First-principles data

BEEF-vdW predicts that IrNi5 (#65) (-1.5% biaxial strain in the (010) plane) has a magnetic moment of 0.62 Bohr magnetons per atom.
r2SCAN+rVV10 gives Y2Mn2CoCuGe4 (C222) a magnetic moment of 0.82 Bohr magnetons per atom.
WC predicts that half-Heusler ErPtBi (on the lattice of ErPtSb) has a magnetic moment of 0.91 Bohr magnetons per atom.
SOGGA11 predicts that ErPtP (F-43m) has a magnetic moment of 0.94 Bohr magnetons per atom.
optB86b-vdW+SOC gives HfIrCoAl (#216) a magnetic moment of 0.24 Bohr magnetons per atom.
r²SCAN gives AuNi5 (#65) a magnetic moment of 0.61 Bohr magnetons per atom.
r2SCAN+D3(BJ) predicts that CuSiO3 (#51) (+0.5% biaxial strain in the (001) plane) (remark: not the ground state) has a magnetic moment of 0.20 Bohr magnetons per atom.
PBEsol predicts that Cu2SnSiO6 (Pmm2) (remark: not the ground state) has a magnetic moment of 0.20 Bohr magnetons per atom.
mBEEF gives CaCoMnGe2 (#119) (remark: doubtful: the run may have ended in a false, metastable or unconverged electronic or spin state) a magnetic moment of 0.90 Bohr magnetons per atom.
HSE03 gives Cu2FeBr4 (#121) a magnetic moment of 0.00 Bohr magnetons per atom.
r²SCAN gives Mn2PtB2 (#65) a magnetic moment of 1.38 Bohr magnetons per atom.
r2SCAN-L predicts that CrAu5 (#65) (-1.5% biaxial strain in the (001) plane) has a magnetic moment of 0.00 Bohr magnetons per atom.
LDA gives TiAs (#187) (-2% biaxial strain in the (0001) plane) a magnetic moment of 0.28 Bohr magnetons per atom.
r²SCAN gives NiSc2SiO6 (#148) a magnetic moment of 0.20 Bohr magnetons per atom.
B3LYP predicts that FrFeF6 (#166) has a magnetic moment of 0.38 Bohr magnetons per atom.
HSE06 gives CsGdO2 (P63/mmc) a magnetic moment of 1.75 Bohr magnetons per atom.
LDA gives MnZnSn (#129) (on the lattice of MnZnGe) a magnetic moment of 0.68 Bohr magnetons per atom.
TM gives VS2 (#166) (+1.6% biaxial strain in the (0001) plane) a magnetic moment of 0.23 Bohr magnetons per atom.
WC predicts that Au2CrO2 (#164) (remark: doubtful: the k-mesh, or the interpolation on it, may be too coarse) has a magnetic moment of 0.54 Bohr magnetons per atom.
HSE06 predicts that CuAu-I-type IrMn has a magnetic moment of 0.00 Bohr magnetons per atom.
optB86b-vdW+SOC gives Ni4N (#221) (-2.4% biaxial strain in the (001) plane, other dimensions held) a magnetic moment of 0.22 Bohr magnetons per atom.
rVV10 predicts that CrAlS3 (#36) has a magnetic moment of 0.60 Bohr magnetons per atom.
r²SCAN predicts that Sr2MnTeO6 (#87) (remark: not the ground state) has a magnetic moment of 0.50 Bohr magnetons per atom.
SOGGA predicts that Ca2Mn4PbGe3 (Amm2) has a magnetic moment of 0.83 Bohr magnetons per atom.
PBEsol gives SrIr2O6 (#162) a magnetic moment of 0.03 Bohr magnetons per atom.
r²SCAN gives Sb2CrO2Se3 (#139) a magnetic moment of 0.38 Bohr magnetons per atom.
PBEsol gives SrCu3O4 (#65) (-1.5% uniaxial strain along [010], other dimensions held) a magnetic moment of 0.04 Bohr magnetons per atom.
Experiment gives MnCo2Al (Fm-3m) a saturation moment per atom of 1.018 μB. WC predicts that full-Heusler MnCo2Al has a magnetic moment of 1.01 Bohr magnetons per atom.
BEEF-vdW gives Cr2NiAu3Pd2 (#69) a magnetic moment of 0.96 Bohr magnetons per atom.
MVS gives Ca5VO6 (#12) (+2% uniaxial strain along [010], other dimensions held) (remark: not the ground state) a magnetic moment of 0.25 Bohr magnetons per atom.
HSE06 gives La2VNiO6 (#148) (remark: not the ground state) a magnetic moment of 0.30 Bohr magnetons per atom.
PBEsol gives YMoGe (#129) a magnetic moment of 0.05 Bohr magnetons per atom.